First-principles data

revPBE gives CaCNBi (R3m) (remark: doubtful: it relaxed to a cell whose proportions differ from the given one's by over 8%) an atomic volume of 32 Å^3/atom. PBE predicts that La3AlC (Pm-3m) (-1.5% biaxial strain in the (001) plane) has an atomic volume of 28 Å^3/atom. PET-OMat-S (machine-learned potential) predicts that La2MgIn9 (P-3m1) (-3% biaxial strain in the (0001) plane) has an atomic volume of 26 Å^3/atom. PET-OMat-S (machine-learned potential) predicts that Y6AlC2Pb (P4/mmm) (-3% biaxial strain in the (001) plane) has an atomic volume of 22 Å^3/atom. In experiments on unstrained PbS (Fm-3m), the volume is 26.06 Å³/atom (250 K, diffraction). PBE predicts that galena (lead sulfide) (Fm-3m) (+3% uniaxial strain along [110]) has an atomic volume of 27 Å^3/atom. PET-MAD-S 1.6+D3(BJ) (machine-learned potential) gives selenium disulfide (C2) (-1% biaxial strain in the (010) plane) (remark: doubtful: it relaxed to a cell whose proportions differ from the given one's by over 8%) an atomic volume of 26 Å^3/atom. PET-OMAD-S (machine-learned potential) gives In3B4As3Sb4 (R3m) an atomic volume of 22 Å^3/atom. In experiments on SiC (6-layer polytype, P63mc) at ambient pressure, the volume is 10.36 Å³/atom (diffraction). Vashishta (force field) predicts that 6H-silicon carbide (at 12 GPa, started as P63mc (form 2)) has an atomic volume of 10 Å^3/atom. As measured, unstrained CuH (P63mc) has a volume of 8.36 Å³/atom (diffraction). PBEsol predicts that copper hydride (P63mc) (+2% biaxial strain in the (10-10) plane) has an atomic volume of 8 Å^3/atom. PBE gives TiVC2 (R-3m) an atomic volume of 10 Å^3/atom. PBE predicts that Al5GaP6 (P31m) (+1.6% biaxial strain in the (0001) plane) has an atomic volume of 21 Å^3/atom. PBE gives CdZnSSe (Pmm2) (+2% biaxial strain in the (010) plane) an atomic volume of 25 Å^3/atom. Experiment gives Mo4AlS8 (F-43m) at ambient pressure a volume of 17.65 Å³/atom (diffraction). SevenNet-l3i5 (machine-learned potential) predicts that Mo4AlS8 (F-43m) (at 1.5 GPa) has an atomic volume of 18 Å^3/atom. PBE+D3(BJ) gives VSSe (P-3m1) an atomic volume of 18 Å^3/atom. PBE+D3 predicts that Ge7C (Cm) has an atomic volume of 21 Å^3/atom. PW91 predicts that TiNb2N3 (P-3m1) has an atomic volume of 10 Å^3/atom.